Compound & Space group & Case & Theory & Remark & Result & observed \\
\hline
orthorhombic ordered Sn0.25Ge0.75O2 & Immm & Ga-for-Ge substitution & r2SCAN, against HSE06's band edges & - & defect's acceptor level, above the valence-band top 0.84 eV; defect's deepest level, from the nearer band edge 0.84 eV & - \\
monoclinic CrMo7Br16Cl8 & Cm & - & r2SCAN+U+rVV10 & - & shear modulus 6 GPa; Young's modulus 16 GPa & - \\
orthorhombic KCd(OCN)3 & Pnma & - & r2SCAN+rVV10 & - & energy of formation -0.83 eV per atom & - \\
orthorhombic Ba2Ga3Sn & Fmmm & - & r²SCAN & - & energy of formation -0.65 eV per atom & - \\
CaTaO2N & Pmc21 & - & HSE06 with spin-orbit coupling where it matters, over all directions & - & mean electron mass 0.83 electron masses & - \\
hexagonal Co4Ni3 & P63/m & - & PBEsol & - & shear modulus 111 GPa; Young's modulus 289 GPa & - \\
monoclinic Sr8Cu8BrF31 & Cm & - & r2SCAN+U & - & shear modulus 26 GPa; Young's modulus 69 GPa & - \\
monoclinic PrMoO4 & C2/c & - & r2SCAN+U & - & energy of formation -2.82 eV per atom & - \\
ZnAl4S7 & Pmn21 & - & r2SCAN+rVV10 & - & energy of formation -1.13 eV per atom & - \\
Li2Ba4Cd3As6 & Cmcm & - & r2SCAN+rVV10 & - & volume 26.7 Å³ per atom & - \\
CaPtGe & Pnma & - & PBEsol & - & volume 19.2 Å³ per atom & volume = 19.59 Å³/atom (diffraction) \\
Y2SiSe & I41/amd & - & r²SCAN & - & density 4.79 g/cm³; energy above competing phases 12 meV/atom; cohesive energy 5.39 eV/atom; states at Fermi level 0.13 per eV per atom & - \\
alpha-NaFeO2-type SrHfN2 & - & - & an optimally tuned hybrid (PBE-based, with a spin-orbit correction) & - & calculated excess of the least direct gap over the band gap, by the optimally tuned hybrid 0.61 eV & - \\
orthorhombic Na2AgSb & Cmcm & against: InP & G0W0@r2SCAN & - & calculated band gap by G0W0 1.24 eV & - \\
triclinic SnTe7S8O32 & P1 & - & HSE06 & - & net moment 0.00 μB per atom & - \\
orthorhombic BaGa2B2O7 & Cmcm & - & HSE06 & - & calculated least direct gap 6.06 eV; calculated band gap with spin-orbit coupling 6.03 eV & - \\
AgTi15N8 & Imm2 & - & r²SCAN & - & energy of formation -1.28 eV per atom & - \\
monoclinic Zr2V2C3 & C2/m & isolated Si solute atom & r²SCAN & - & heat of solution of Si on C's site 1.77 eV; heat of solution of Si on C's site at saturation 3.20 eV; change of volume by one atom of Si on C's site 10.2 Å³ & - \\
brownmillerite Ba2In2O5 & - & gap: G0W0, wavelength: 589, thickness: 500 & an independent-particle absorption spectrum (r2SCAN, shifted to G0W0's gap) & - & calculated height of the onset of absorption above the band gap 0.80 eV; refractive index at 589 nm 2.01; birefringence at 589 nm 0.086 & - \\
PdZrF6 & Fm-3m & - & HSE06 & the magnetic order is undecided & largest atomic moment 1.52 μB; magnetisation 0.00 T & - \\
tetragonal AgZn2GaO4 & I-42m & - & HSE06 & - & calculated band gap 1.65 eV & - \\
luzonite Ga0.75Al0.25As & P-43m & - & HSE06 & - & calculated band gap 1.75 eV & Ga0.75Al0.25As (alloy, F-43m): band gap = 1.81 eV (film, 300 K, direct, reflectivity) \\
rhombohedral HgInSbTe & R3m & - & r2SCAN+rVV10 & - & shear modulus 18 GPa; Young's modulus 47 GPa & - \\
Tb5SiTe4 & I4/m & - & r2SCAN+rVV10 & - & energy of formation -1.53 eV per atom & - \\